{"formula": "InTe", "sg": "P-6m2", "xc": "PBE+D3(BJ)", "V/N [Å³/atom]": 35, "measured": "InTe (Fm-3m): volume 29.22 Å³/atom (diffraction)"}
{"formula": "Mg₃ZnO₄", "sg": "R-3m", "xc": "DFT-PBE", "V/N [Å³/atom]": 10}
{"formula": "W₂ReO₉", "sg": "P4/mmm", "xc": "PET-OMat-S (machine-learned potential)", "V/N [Å³/atom]": 14}
{"formula": "NbTi3O8", "sg": "C2/m", "case": "-3% biaxial strain in the (001) plane", "xc": "GFN1-xTB (tight binding)", "V/N [Å³/atom]": 9}
{"formula": "Zn₂HfSnO₆", "sg": "P2₁/c", "case": "+1.5% biaxial strain in the (010) plane", "xc": "MACE-MPA-0 (machine-learned potential)", "V/N [Å³/atom]": 12}
{"formula": "ZnAg₆Cl₈", "sg": "Fm-3m", "xc": "GFN1-xTB (tight binding)", "V/N [Å³/atom]": 22}
{"formula": "GeSi₃", "sg": "Cm", "case": "+1% uniaxial strain along [100]", "xc": "SevenNet-l3i5 (machine-learned potential)", "V/N [Å³/atom]": 21}
{"formula": "Zr₃MoC₄", "sg": "C2/m", "case": "+1.5% uniaxial strain along [001]", "xc": "DFT-r2SCAN", "V/N [Å³/atom]": 12}
{"formula": "hafnium zirconate", "sg": "P-4m2", "xc": "WC", "V/N [Å³/atom]": 11}
{"formula": "TaNbAsP", "sg": "Imm2", "case": "-1.2% biaxial strain in the (010) plane", "xc": "SCAN", "V/N [Å³/atom]": 16}
{"formula": "HfTa2O6", "sg": "P-3m1", "xc": "DFT-PBEsol", "V/N [Å³/atom]": 10}
{"formula": "Cd₄P₆ICl", "sg": "C2", "case": "+1.6% biaxial strain in the (010) plane", "xc": "CHGNet 0.3.0 (machine-learned potential)", "V/N [Å³/atom]": 25}